First-principles data

PBE0@PBE predicts that LiZnF3 (Pnma) has a calculated band gap E_g of 7.51 eV. hybrid DFT (HSE06) gives Mg2 O6 Ti1 Zr1 (#99) a calculated band gap E_g of 4.32 eV. vdW-DF2 predicts that Ag1 Ni1 (#166) (lattice parameters set to NiCu values) has a calculated band gap E_g of 0.00 eV. DFT-LDA gives In2AsP (P3m1) (+1% biaxial strain in the (0001) plane) a calculated band gap E_g of 0.00 eV. DFT (PBEsol) gives TiZrO4 (R-3m) (at 6 GPa) a calculated band gap E_g of 1.58 eV. When TiZrO4 (alloy, Pbcn) at ambient pressure is measured, the band gap is 3.65 eV (diffuse reflectance at room temperature). SCAN predicts that InAlPAs (Pmm2) (at 0.5 GPa) has a calculated band gap E_g of 1.44 eV. hybrid DFT (HSE06) predicts that Ag3VO4 (P-1) (+3% biaxial strain in the (001) plane, other dimensions held) has a calculated band gap E_g of 2.19 eV. DFT (r2SCAN) predicts that Ge2 Se1 Te1 (#8) ((010)-plane biaxial strain: +2%) has a calculated band gap E_g of 0.51 eV. HSE06@PBE predicts that Ge1 O8 Si2 Sn1 (#6) ((001) biaxial strain, ε_∥ = +2%, ε_⊥ = 0) has a calculated band gap E_g of 3.67 eV. DFT-LDA predicts that MgScSe2I (I-4m2) (+1.5% shear strain between [001] and [100]) has a calculated band gap E_g of 1.49 eV. HSE06@PBE predicts that As1 B1 (#216) (lattice parameters set to BP values) has a calculated band gap E_g of 1.69 eV. Experiment gives unstrained As1 B1 (zincblende, F-43m) a band gap of 1.82 eV. optB88-vdW gives Ge1 O7 Si1 Y2 (#12) (uniaxially strained by -1% along [100]) a calculated band gap E_g of 4.50 eV.